Q: What does r2SCAN meta-GGA give for B2 LuZn (space group Pm-3m)?
A: The cell volume per atom is 20.9 Å3/atom.
In the lab, LuZn (Pm-3m) shows a volume of 21.27 Å³/atom (diffraction).

Q: What does r2SCAN meta-GGA give for MgZn3S3Te (space group P3m1)?
A: The electron effective mass m* is 0.21 m₀.

Q: What does HISS give for CuNiO2 (space group Pmmm) (ε_[010] = -0.5%, uniaxial)?
A: The calculated E_gap is 0.00 eV.
In the lab, CuNiO2 (phase not stated) shows a band gap of 2.4 eV (sol-gel film, grain size 115 nm).

Task: estimate the LDA+SOC result for NaNbS2 (space group P-6m2) (-2% biaxial strain in the (0001) plane).
Answer: calculated E_gap 0.47 eV

Q: What does TPSS give for Ba2TaNbO6 (space group P4/mmm)?
A: The N(E) within ~0.2 eV of E_F is 0.258 states/eV per atom.

Task: estimate the N12 result for TaW7 (space group P4/mmm).
Answer: E_f -0.05 eV/atom

Q: What does TASK give for Sr2CdZnO2S2 (space group P3m1)?
A: The calculated minimum direct band gap is 3.761 eV.

Task: estimate the DFT (PBEsol) result for HfMnPd6 (space group P4/mmm).
Answer: net magnetization 0.51 μB/atom

Q: What does vdW-DF-cx give for YLuTa2N4O2 (space group Fmm2)?
A: The electron effective mass m* is 0.44 m₀.

Q: What does HSE06 hybrid DFT give for YZrTiNi9 (space group R3m)?
A: The calculated E_gap is 0.00 eV.

Q: What does SevenNet-0 (machine-learned potential) give for Pd2Pt2Cu (space group Cmcm)?
A: The G_Hill is 47.34 GPa, the Young's modulus (Voigt–Reuss–Hill average) is 130.9 GPa, the polycrystalline Poisson's ratio ν (Hill average) is 0.383, the polycrystalline longitudinal elastic wave velocity v_l is 4.074 km s⁻¹, the S-wave velocity of the polycrystalline material is 1.778 km s⁻¹ and the Debye temperature (elastic) is 243.6 K.

Q: What does DFT-LDA give for Ga2Se2Te (space group I41md)?
A: The electron effective mass m* is 0.33 m₀.